DFT results

Mg₂IrCu₃ (R3̄m, rhombohedral) was studied in r2SCAN meta-GGA, where its E_form equals -0.21 eV/atom.

Within r2SCAN meta-GGA, B₃AsP₂ (Cc, monoclinic) is found to have an atomic volume of 12.3 Å3/atom.

ZnBe₄S₅ (P2₁, monoclinic) was studied in r2SCAN meta-GGA, where its CB to CB+1 separation ΔE at the CBM k-point equals 0.12 eV, its smallest energy separation to the next band among states near the valence band maximum equals 0.00 eV, its lowest hole effective mass in any crystal direction equals 0.97 m₀, its m_h* along the heaviest direction equals 1.41 m₀, its splitting between the spin-up and spin-down valence band maxima equals 0.00 eV and its separation ΔE between the top valence band and the next lower band at the hole band edge equals 0.00 eV.

Within r2SCAN meta-GGA, VMo₂S₄ (C2/m, monoclinic) is found to have a max. atomic moment of 2.12 Bohr magnetons, a J_s of 0.00 T and an E(lowest non-FM order) − E(FM) of -177 meV per magnetic atom.

Within r2SCAN+rVV10, a (112̄8)-oriented surface of K₂Ag (P6₃/mmc, hexagonal) is found to have a surface formation energy of 0.11 J/m².

Within r2SCAN meta-GGA, a (311)-oriented surface of rock-salt InAs is found to have an electron work function of 4.75 eV. In experiments on InAs (F-43m), the work function is 4.55 eV (300 K, photoelectric emission).

Within HSE06 hybrid DFT, LaNbO4 (I41/amd) is found to have a calculated E_g^dir of 5.85 eV. In experiments on LaNbO4 (monoclinic fergusonite, C2/c), the band gap is 4.35 eV (powder, UV-vis diffuse reflectance).

BaAc6Sb4Te2Se (I4/mmm) was studied in r2SCAN+rVV10, where its E_form equals -1.72 eV/atom.

Within r2SCAN meta-GGA, a (101̄2)-oriented surface of Ti₃Ga₂N₂ (P6₃/mmc, hexagonal) is found to have an electron work function of 3.66 eV.

Within r2SCAN meta-GGA, La₂SeS (R3̄m, rhombohedral) is found to have an atomic volume of 27.0 Å3/atom.

1T'-TaTe₂ was studied in r2SCAN+D4, where its energy barrier for interlayer sliding equals 3.17 meV/Å^2 and its barrier height for layer gliding (at the higher-barrier gap where there are two) equals 3.17 meV/Å^2.

Within r2SCAN meta-GGA, Li₃Ba₃Lu₂BiO₉ (C222₁, orthorhombic) is found to have a net spin moment of 0.00 Bohr magnetons per atom.

La4V3SiO16 (P-4m2) was studied in r2SCAN+U, where its density equals 4.56 g/cc and its ΔE vs. competing phases equals 58 meV atom⁻¹.

Mo₂P (Pnma, orthorhombic) was studied in r2SCAN meta-GGA, where its net spin moment equals 0.00 Bohr magnetons per atom.

Within r2SCAN+rVV10, Bi₂SCl₄ (P2₁/m, monoclinic) is found to have a density of 5.54 g/cc, a ΔE vs. competing phases of 23 meV atom⁻¹ and a crystal binding energy relative to isolated atoms of 2.95 eV/atom.

Mg₃₀CoFeO₃₂ (P4/mmm, tetragonal) was studied in r2SCAN+U (remark: the magnetic order is undecided), where its max. atomic moment equals 3.46 Bohr magnetons, its J_s equals 0.02 T and its E(lowest non-FM order) − E(FM) equals -1 meV per magnetic atom.